First-principles data

r2SCAN gives a (110) slab of Ag₂HgGeS₄ [Pna2₁] (remark: perhaps lowered by a distortion) a surface energy of 0.31 J/m2. phonons alone in PBEsol, at 300 K gives Ba₃Cu₃Si₂ [R3̄m] an electron mean free path at 300 K of 4.0 nm. r2SCAN predicts that the (111) surface of CaCu4P2 [P42/mnm] has a surface energy of 1.04 J/m2. strained cells' stresses (r²SCAN+rVV10) predicts that lead metastannate [R3̄] has a P-wave modulus M as provided to AMSET of 86 GPa. r2SCAN predicts that Ca4Ir2O9 [C2/m] (remark: the magnetic order is undecided) has a maximum magnetic moment on an individual atom of 0.86 Bohr magnetons, a saturation magnetic polarisation Js of 0.24 T and an absolute spin polarisation at the Fermi level of 100 %. Boltzmann equation in PET-MAD, on a structure that the potential relaxed and DFT didn't predicts that copper gallium telluride [I4̄2d] (temperature: 300) has a directionally averaged lattice contribution to the thermal conductivity at 300 K (MLFF + BTE) of 12.16 W m-1 K-1, a MLIP-BTE lattice thermal conductivity κL in the best-conducting direction at 300 K of 12.17 W m-1 K-1, a κL along the lowest-κ direction at 300 K (MLIP, BTE) of 12.14 W m-1 K-1, a lattice thermal conductivity anisotropy ratio κ_max/κ_min at 300 K (BTE, machine-learned potential) of 1.00, an average isotopically pure lattice thermal conductivity at 300 K (BTE, machine-learning potential) of 12.42 W m-1 K-1 and an avg. phonon linewidth/frequency (300 K, BTE, ML potential) of 0.96 %. When it is measured, the thermal conductivity is 6.7 W/(m K) (300 K, less the electrons' part, lattice part). r2SCAN gives ErB₂C₂ [P4/mbm] a calculated density of 7.13 g cm⁻³, a ΔE vs. competing phases of -20 meV atom⁻¹ and a N(EF) of 0.17 per eV per atom. r²SCAN+rVV10 predicts that the (100) surface of pyrite-type CdS2 [Pa-3] has a VBM depth below vacuum of 5.23 eV. Boltzmann equation in PET-OMat, on a structure that the potential relaxed and DFT didn't predicts that CuNiV₄O₁₂ [C2] (temperature: 300) has an avg. phonon linewidth/frequency (300 K, BTE, ML potential) of 4.75 %, an off-diagonal fraction κOD/κL at 300 K (phonon Boltzmann transport, MLFF) of 24.03 %, a four-phonon scattering fraction for heat-carrying phonons at 300 K (BTE, MLIP) of 16.2 % and a κ-weighted median phonon MFP (MLIP, BTE, 300 K) of 11.2 nm. r2SCAN predicts that TaMn2 [P63/mmc] has a compression modulus of 119 GPa. r2SCAN gives Pd₆Ag₂S [Fm3̄m] a thermal-conductivity-weighted median phonon mean free path at 300 K from r2SCAN BTE calculations of 4.7 nm and a Γ_4ph/Γ_total of heat-carrying phonons at 300 K (r2SCAN, BTE) of 13.7 %. HSE06 gives AgCuAl₂S₄ [I4̄] a calculated bandgap energy of 3.04 eV. Meep, on r²SCAN with the gap of HSE06 predicts that Bi₃InTa₄O₁₆ [P1] has a flat-lens zone efficiency at λ = 365 nm of 85.9 %. HSE06 gives Cu₂HgGeSe₂S₂ [C2] a calculated bandgap energy of 0.76 eV. phonons alone in PBEsol, at 300 K gives α-ThSi2-type lanthanum digermanide an electron mean free path at 300 K of 5.0 nm. r2SCAN gives Co2MnAl [Fm-3m] a net magnetization of 1.03 μB/atom. In the lab, it shows a saturation moment per atom of 1 μB. r2SCAN gives CaIrIn₄ [Pmma] a current spin polarization P (majority minus minority) of 0.00 %, a lowest Drude plasma frequency in any crystal direction of 2.97 eV, a free-carrier plasma frequency along the direction where it is highest of 4.30 eV, an electron mean free path–resistivity product λρ_0 of 30.2 10⁻¹⁶ Ω m², a (ρλ)_min (best transport axis) of 20.8 10⁻¹⁶ Ω m² and a ρ × λ (worst-case axis) of 40.4 10⁻¹⁶ Ω m². phonons alone in r²SCAN, at 300 K predicts that A15 Mo₃Ga has an electron mean free path at 300 K of 5.5 nm and a ρph(300 K) of 25.57 μΩ cm. r2SCAN predicts that the (0001) surface of NiRu3 [P63/mmc] (no spin) has a WF of 5.13 eV. r²SCAN, from the optical spectrum gives Ta4Ni2C [Fd-3m] a Drude plasma frequency of 1.84 eV. HSE06, of the electrons alone, at long wavelengths predicts that Na₂MgSiO₄ [Pc] has a refractive index anisotropy (Δn) of 0.008 and a refractive index n of 1.529. Experimentally, Na2MgSiO4 (isometric) has a refractive index of 1.523 (at 589 nm). r²SCANh predicts that SrIn2O4 [Pnma] has a formation energy of -2.24 eV per atom. r2SCAN gives GaTi₃N₂ [P6₃/mmc] (wavelength: 633, thickness: 10) a smallest eigenvalue of the plasma frequency tensor of 2.55 eV, a ratio of the two largest principal plasma energies (smaller/larger) of 1, a R(633 nm) of 63 %, a −ε1/ε2 at 633 nm of 0.33, a CIELAB lightness of 81 and an a* value of 3. r²SCAN+U gives LiFeGe₂O₆ [C2/c] a calculated density of 4.43 g cm⁻³ and a ΔE vs. competing phases of 16 meV atom⁻¹. r2SCAN predicts that Ni₂TaAl [Fm3̄m] has a formation energy of -0.47 eV per atom. HSE06+D3 predicts that Sb₄Se₃S₃ [Pmc2₁] has a calculated smallest valence-to-conduction band separation at the same k-point of 1.47 eV, a calculated density of 5.66 g cm⁻³ and a ΔE vs. competing phases of 5 meV atom⁻¹. Experiment gives Sb4Se3S3 (alloy, Pnma) a band gap of 1.33 eV (nanostructure, optical absorption). AMSET without the carriers' screening of phonons (r²SCAN's bands fitted to HSE06's, with spin-orbit coupling) predicts that copper(I) sulfide [P4₃2₁2] has an AMSET electron drift mobility at T = 600 K of 208 cm² V⁻¹ s⁻¹, an AMSET-calculated power factor (PF) at 600 K, maximised over electron concentration of 12.1 μW/(cm K²), a Seebeck coefficient calculated with AMSET at 600 K and an electron concentration of 10¹⁹ cm⁻³ of -211 uV/K, a peak n-type ZT at 600 K with an assumed lattice thermal conductivity of 0.50, an AMSET electron mobility along the second-best axis at 600 K of 211 cm² V⁻¹ s⁻¹ and a 1/τ_POP (electrons, pure crystal, 600 K) of 31.8 per ps. r²SCAN+rVV10 predicts that Ga₃S [R3̄m] has a compression modulus of 66 GPa. r2SCAN gives a (111) slab of L12 ScIr₃ a WF of 4.50 eV. r2SCAN gives Ta₅Ge₃ [I4/mcm] a ratio of the two largest principal plasma energies (smaller/larger) of 1, a flat-surface solar absorptance of 44 %, a daylight transmittance at a film thickness of 10 nm of 25 %, a −ε1/ε2 at 250 nm of 0.00, a R(250 nm) of 46 % and a difference in %R between polarizations (λ = 250 nm) of 0 points. r²SCAN+U gives Mg₄Mo₂O₉ [C2/c] a net magnetization of 0.13 μB/atom. r2SCAN predicts that Ce₆NbO₁₂ [R3̄] has a compression modulus of 146 GPa.